DFT results

CaCl2-type PtO2 by PBEsol => calculated band gap 0.58 eV; vs observed: PtO2 (P-3m1): band gap = 1.8 eV (nanostructure, quoted from Jin et al.)
MnNaO2 in P-1 by HSE03 => calculated band gap 3.74 eV
Th2SbN2 in I4/mmm, -2% biaxial strain in the (001) plane by r²SCAN => calculated band gap 0.00 eV
ordered W0.25Mo0.75Te2 in Imm2, +1% biaxial strain in the (010) plane by LDA => calculated band gap 0.69 eV
ordered AgIn0.5Ga0.5O2 in C2/m by HSEsol => calculated band gap 1.68 eV
cubic GaN, +1.6% biaxial strain in the (001) plane by GW (G₀W₀@PBE) => calculated band gap 2.70 eV; vs observed: unstrained GaN (zincblende, F-43m): band gap = 3.3 eV (0 K, direct)
CsH2PO4 in P2_1, -2.4% biaxial strain in the (001) plane by HSE06 => calculated band gap 7.28 eV
2H-SnS2 in P-3m1, -1% biaxial strain in the (0001) plane by HSE06@PBE => calculated band gap 2.08 eV; vs observed: unstrained SnS2 (P-3m1): band gap = 2.28 eV (single crystal, XPS and inverse photoemission)
AlB5N6 in P-62m by HSE06@PBE => calculated band gap 5.21 eV
NiSb2Te4, sheet by PBE => calculated band gap 0.00 eV
Ge5Si in P-3m1 by PBE => calculated band gap 0.26 eV
ordered Ge0.5Si2.5N4 in Pm, +1.5% biaxial strain in the (001) plane by GFN1-xTB (tight binding) => calculated band gap 3.75 eV